First-principles data

FeMnLa2O6 (R-3) | PBE+U (remark: not the ground state) | density of states N(E) averaged over approximately EF ± 0.2 eV: 0.213 states/eV per atom | spin polarization near EF: -100 % | largest atomic spin magnetic moment: 4.041 μB
Ga4TeSeS2 (P3m1), +1.5% (0001) biaxial strain, out-of-plane dimension fixed | rVV10 | ΔE vs. the undeformed cell: 3.740 meV/atom | mean biaxial stress (tension positive): 1.517 GPa
Sb2STe2, 2D form, -1.2% in-plane biaxial strain | r2SCAN meta-GGA | ΔE vs. the undeformed cell: 1.465 meV/atom | average in-plane stress (tensile positive): -0.594 N/m
zinc-blende tungsten carbide | GGA-PBE | V/N: 13 Å³ per atom; vs expt.: WC (P-6m2): volume = 10.32 Å³/atom (diffraction)
beta-Si3N4 (P63/m), -0.8% biaxial strain in the (0001) plane | r2SCAN meta-GGA (remark: without LO-TO splitting) | highest optical phonon frequency at Γ: 1083 cm-1; vs expt.: unstrained Si3N4 (beta, P63/m): highest zone-centre phonon = 1045 cm⁻¹ (ceramic, 300 K, micro-Raman)
AuHf2 (I4/mmm) | GGA-PBEsol (remark: without LO-TO splitting) | highest optical phonon frequency at Γ: 171 cm-1
PtSi2C2Sn (Imm2), -1% strain applied along the [100] axis | r2SCAN+SOC (remark: doubtful) | density of states N(E) averaged over approximately EF ± 0.2 eV: 0.127 states/eV per atom
ZrGeSi2O8 (C2/m) | SevenNet-0 (machine-learned potential) | lowest Γ-point phonon frequency excluding acoustic modes (imaginary reported as negative): 114.2 cm-1
ordered Cd0.5Hg0.5Se (R3m) | PET-OMAD-S (machine-learned potential) | V/N: 28 Å³ per atom
SnMgCSe (R3m), -1.6% strain applied along the [11-20] axis | rSCAN | V/N: 22 Å³ per atom
ReW3S6Se2 (P3m1) | GGA-PBE | density of states N(E) averaged over approximately EF ± 0.4 eV: 0.238 states/eV per atom | spin polarization near EF: 20.73 % | largest atomic spin magnetic moment: 0.403 μB
baddeleyite-type TaNO, biaxial ε∥ = -4.5%, (001) plane | GGA-PBE | theoretical E_gap: 1.4 eV; vs expt.: unstrained TaNO (P21/c): optical gap = 2.4 eV (at an unstated temperature, by diffuse reflectance)
NiCo2Fe (P4mm) | GGA-PBE | V/N: 11 Å³ per atom
NiCoSi2 (Pmm2) | GGA-PBEsol | a: 2.866 Å | unit-cell parameter b: 3.290 Å | cell length c: 4.705 Å | ρ_calc: 6.504 g cm⁻³ | ⟨dNN⟩: 2.337 Å
ordered Ga0.5Al0.5P (Cm), Cm-type order, 50% pairs of dissimilar atoms | r2SCAN meta-GGA | ΔHf: -0.6 eV/atom
LiSe4Br, 2D form | revPBE (remark: doubtful) | density of states N(E) averaged over approximately EF ± 0.2 eV: 0.457 states/eV per atom
ZnN4H8Br2 (C2/m), +1% biaxial strain in the (001) plane | HSE06@PBE | theoretical E_gap: 5.6 eV
1T-SnSe2 (P-3m1), -1% biaxial strain in the (0001) plane | DFT-LDA | ΔE vs. the undeformed cell: 1.868 meV/atom | mean biaxial stress (tension positive): -1.233 GPa
Mg3InGaO6 (R3m), -4.5% uniaxial strain along [0001], other dimensions held | GGA-PBEsol | ⟨dNN⟩: 1.928 Å | d_min(O–first shell): 1.877 Å | distance from oxygen to the furthest atom in its first coordination sphere: 2.168 Å
Fe7CoB4 (Cmm2) | vdW-DF-cx | density of states N(E) averaged over approximately EF ± 0.4 eV: 0.859 states/eV per atom | spin polarization near EF: -9.42 % | largest atomic spin magnetic moment: 1.779 μB
PbSiC2 (R3m), biaxial ε∥ = -1%, (0001) plane | GGA-PBE | V/N: 14 Å³ per atom
wurtzite aluminum arsenide, biaxial ε∥ = +3%, (0001) plane | revPBE+D3(BJ) | theoretical smallest valence-to-conduction band gap at the same k-point: 1.282 eV; vs expt.: unstrained AlAs (zincblende, F-43m): smallest direct gap = 3.14 eV (300 K, transmission)
Pb6SSe3Te2 (Pm) | GGA-PBEsol | V/N: 30 Å³ per atom
Bi2SnTe4, 2D form | HSE06 hybrid DFT | theoretical smallest valence-to-conduction band gap at the same k-point: 1.249 eV